Computed values

PBE gives CaMgH4 (P21/m) a harmonic mean of the directional hole effective masses of 1.052 mₑ, a Hill-averaged shear modulus GH of 26.72 GPa, a VRH-averaged elastic modulus E of 65.76 GPa, a Poisson's ratio (Voigt–Reuss–Hill average) of 0.230 and a longitudinal sound speed in the polycrystalline material of 6.570 km/s. PBEsol predicts that monoclinic Pt3SSe4Te (Cm, monoclinic) (remark: doubtful) has a density of electronic states g(E) within roughly 0.4 eV on either side of the Fermi level of 0.276 states/eV per atom. PBE predicts that tetragonal PtTl2 (I4/mcm, tetragonal) has a density of electronic states g(E) within roughly 0.4 eV on either side of the Fermi level of 0.435 states/eV per atom. PBE0@PBE predicts that a (11-20)-oriented rhombohedral ordered Mg0.5Zn0.5Se surface (R3m, rhombohedral) (6.1 Å film) has a calculated lowest direct bandgap of 3.970 eV. PBEsol predicts that a neutral arsenic self-interstitial in orthorhombic ordered In0.5Ga0.5As0.5Sb0.5 (Pmm2, orthorhombic) (32-atom cell) (remark: doubtful) has a total spin magnetic moment of the cell of 0.479 μ_B and a maximum atom-resolved spin moment of 0.061 μ_B. LDA (VWN) gives an ultrathin sheet of rhombohedral Br2Pb (R-3m, rhombohedral) (3 layers) a calculated lowest direct bandgap of 2.422 eV. In the lab, bulk Br2Pb (Pnma) shows an optical gap of 3.93 eV (8 K, two-photon excitation spectroscopy). PBE+D3(BJ) predicts that rhombohedral BiSbSeTe2 (R3m, rhombohedral) has an E_f of -0.2 eV atom⁻¹. PBE+D3(BJ) predicts that Ta2Te2SeS (P3m1) has a mean atomic volume of 22 Å³/atom. PBE gives a (100)-oriented monoclinic AsGa6P5 surface (C2, monoclinic) (11.8 Å film) a conduction band minimum below the vacuum level of 4.1 eV. rev-vdW-DF2 gives MoNbSe4 (P-6m2) a density of electronic states g(E) within roughly 0.4 eV on either side of the Fermi level of 0.398 states/eV per atom. PBEsol gives a (10-10)-oriented rhombohedral F3Ga surface (R-3c, rhombohedral) (5.7 Å film) a conduction band minimum below the vacuum level of 6.1 eV. HSE06 predicts that trigonal Al3BGa2In3N12Sc3 (P3, trigonal) has a calculated band gap of 2.4 eV. HSE06@PBE gives a (010)-oriented orthorhombic Cd3SeTe2 surface (Imm2, orthorhombic) (13.5 Å film) a calculated band gap of 1.7 eV. WC gives antimony substituting for arsenic (site 1 of 2) in rhombohedral ordered AlP0.6As0.4 (R3m, rhombohedral) (1 in 6) a calculated largest spacing between adjacent energy levels near the Fermi level of 0.883 eV and a calculated HOMO-LUMO energy gap ΔEHL of 0.883 eV. r2SCAN+D3(BJ) predicts that a (0001)-oriented hexagonal Na surface (P6_3/mmc, hexagonal) (12.4 Å film) has a work function of 3.0 eV. When Na (Im-3m) is measured, the work function is 2.75 eV. r2SCAN predicts that a (010)-oriented orthorhombic Mo2Ta2W surface (Fmmm, orthorhombic) (9.1 Å film) has a density of electronic states g(E) within roughly 0.2 eV on either side of the Fermi level of 0.688 states/eV per atom. PBEsol predicts that CaF2-type CoSi2 has a lattice parameter a of 5.306 Å. When it is measured, a = 5.365 Å (fluorite, 298 K). r2SCAN+D3(BJ)-ATM predicts that the (010) surface of LaTaO4 (P2/c) (11.3 Å film) has a conduction band minimum below the vacuum level of 2.6 eV. PBE gives the (001) surface of periclase (MgO) (4.3 Å film) a conduction band minimum below the vacuum level of 2.0 eV. In experiments on MgO (Fm-3m), the electron affinity is 1 eV. PBEsol gives a (100)-oriented orthorhombic Ag3Sn surface (Pmmn, orthorhombic) (7.2 Å film) a work function of 4.5 eV. PBEsol gives rhombohedral Ag2BiInLi4 (R3m, rhombohedral) a wavenumber of the lowest-lying optical phonon at the Brillouin zone centre (negative if imaginary) of 45.79 cm⁻¹. HSE06 gives a neutral Te interstitial in CsGdCdTe3 (Cmcm) (36-atom cell) (remark: doubtful) a calculated largest spacing between adjacent energy levels near the Fermi level of 2.105 eV, a calculated HOMO-LUMO energy gap ΔEHL of 2.105 eV and a total spin magnetic moment of the cell of 42 μ_B. EAM (force field) predicts that a (110)-oriented D03-ordered AlFe3 surface (6.1 Å film) has an E_surf of 1.5 J/m^2. LDA predicts that a (11-20)-oriented rhombohedral GaInNSb surface (R3m, rhombohedral) (3.9 Å film) has an ionization energy of 5.3 eV. MACE-MPA-0 (machine-learned potential) predicts that monoclinic AlIn2O6Sc (Cm, monoclinic) (remark: doubtful: the cell and its end members may not have kept one structure) has an excess enthalpy over a mechanical mixture of Cm ScAl3O6 and Cm ScIn3O6 of 51.79 meV atom⁻¹. r2SCAN predicts that SnGeSb4Te8 (P2/m) (remark: doubtful: the gap is so narrow that the bands may be inverted) has a me* of 0.07 mₑ. PBE+D3(BJ) predicts that monoclinic PtS2Se2Sn (C2/m, monoclinic) has a lattice parameter a of 12.22 Å, a b lattice parameter of 3.731 Å, a lattice constant c of 6.416 Å, a mass density of 7.009 g/cc, a nearest-neighbor distance averaged over all atoms of 2.472 Å and a β (conventional cell) of 119.7 deg. PBE gives a sheet of WSSe a lattice parameter a of 3.253 Å and a vertical height h between the lowest and highest atoms of 3.250 Å. r2SCAN predicts that HfNb3Al2C2 (P3m1) has a density of electronic states g(E) within roughly 0.4 eV on either side of the Fermi level of 0.329 states/eV per atom. PET-MAD-S 1.6+D3(BJ) (machine-learned potential) predicts that monoclinic MoSeTe (C2/m, monoclinic) has a Hill-averaged shear modulus GH of 27.24 GPa, a VRH-averaged elastic modulus E of 65.37 GPa and a Poisson's ratio (Voigt–Reuss–Hill average) of 0.200. r2SCAN+rVV10 gives a (001)-oriented Pt2Mo-type Ni2V surface (7.5 Å film) (remark: doubtful: it includes the strain energy of another functional's geometry) an E_surf of 3.3 J/m^2. PBE gives NaI3O8 (P-4) a mean atomic volume of 17 Å³/atom.